DFT results

Task: estimate the r²SCAN result for BaCrNiAs₂ (I-4m2, tetragonal) (at 4 GPa) (remark: doubtful).
Answer: lowest optical phonon at the zone centre (negative if imaginary) 96.30 cm⁻¹

Task: estimate the AM05 result for TiNbC (R-3m, rhombohedral).
Answer: density of states within about 0.2 eV of the Fermi level 0.670 states/eV per atom

Q: What does PBEsol give for SrAgSn (P6₃/mmc, hexagonal)?
A: The Drude plasma energy (mean over directions) is 4.392 eV, the Drude plasma energy (in the basal plane) is 3.598 eV, the Drude plasma energy (along c) is 5.655 eV, the resistivity times mean free path, ρλ (mean over directions) is 15.62 10⁻¹⁶ Ω m², the resistivity times mean free path, ρλ (in the basal plane) is 23.67 10⁻¹⁶ Ω m² and the resistivity times mean free path, ρλ (along c) is 9.293 10⁻¹⁶ Ω m².

Task: estimate the TPSS result for PtGe2 (Pnnm).
Answer: formation energy -0.34 eV per atom

Task: estimate the r²SCAN result for monoclinic tungstic oxide (P2₁/c, monoclinic) (+1% [010] uniaxial strain) (remark: doubtful: the cell isn't fully relaxed).
Answer: energy relative to the unstrained cell -1.059 meV/atom and uniaxial stress, positive in tension -0.556 GPa

Task: estimate the PBEsol result for TaPt (P4/nmm, tetragonal).
Answer: lowest optical phonon at the zone centre (negative if imaginary) 114.2 cm⁻¹

Q: What does HISS give for Ru2Al3 (I4/mmm)?
A: The theoretical band gap is 0.00 eV.

Q: What does HSE06 give for AgSnGaF₆ (P312, trigonal) (at 15 GPa)?
A: The theoretical band gap is 3.27 eV.

Task: estimate the BEEF-vdW result for V₄WOs (Cmmm, orthorhombic).
Answer: density of states within about 0.2 eV of the Fermi level 0.510 states/eV per atom

Task: estimate the PET-OMAD-S (machine-learned potential) result for Mg₂Y₃Sc (P4/mmm, tetragonal) (uniaxial ε_[100] = +3%, ε_⊥ = 0).
Answer: lowest optical phonon at the zone centre (negative if imaginary) 77.09 cm⁻¹

Q: What does PBEsol+DMFT give for RbNiSe₂ (I-4m2, tetragonal)?
A: The largest lasting moment of a d shell in the paramagnet is 0.119 μB, the largest instantaneous moment of a d shell is 1.097 μB and the mass enhancement of the quasiparticles is 1.183.

Q: What does LDA give for K₄H₃Br (Pmmm, orthorhombic)?
A: The mean electronic relative permittivity is 2.881 and the long-wavelength refractive index (mean over directions) is 1.697.

Q: What does PET-OMat-S (machine-learned potential) give for SrCaSb4 (P-1)?
A: The bulk modulus is 30 GPa.

Task: estimate the r²SCAN result for MgCdZn4S6 (Pmm2).
Answer: mean electron effective mass 0.21 electron masses

Experiment gives unstrained GeS2 (I-42d) a volume of 22.88 Å³/atom (diffraction).
Q: What does r²SCAN give for germanium(IV) sulfide (GeS₂) (P3₁21, trigonal) ((0001)-plane biaxial strain: -0.75%)?
A: The volume is 23.1 Å³ per atom.

Q: What does r²SCAN give for InBiSe₂ (R3m, rhombohedral) (remark: without LO-TO splitting)?
A: The highest zone-center phonon frequency is 158 cm⁻¹.